Simulation summary

Ta3VW2C3 (P3m1) was studied in HSE, where its computed energy gap equals 0.0 eV.

Ag2GeS3 (Cc, monoclinic) was studied in HSE03, where its computed minimum vertical band gap equals 1.403 eV. In experiments on Ag2GeS3 (Cmc21), the smallest direct gap is 2.13 eV (powder, UV-vis diffuse reflectance).

MgCdHg2S4 (Cm) was studied in HSE, where its computed minimum vertical band gap equals 1.417 eV.

CaWO4 (I41/a) was studied in WC, where its cell volume per atom equals 13 Å^3/atom. Experiment gives it a volume of 13.03 Å³/atom (diffraction).

CuAgSO4 (I-4) was studied in r²SCAN (remark: doubtful: two programs disagree under PBEsol), where its cell parameter along the c axis equals 5.639 Å.

Within GGA-PBEsol, TiGe3Te8 (P2) is found to have an incompressibility of 42 GPa.

AlB2-type NbB2 (P6/mmm, hexagonal) (under biaxial strain of -0.8% in the (10-10) plane) was studied in GGA-PBEsol (remark: without LO-TO splitting), where its maximum zone-center phonon frequency (no LO-TO splitting) equals 842 1/cm.

KScSeTe (R3m, rhombohedral) was studied in PET-MAD-S 1.6 (machine-learned potential), where its cell volume per atom equals 29 Å^3/atom.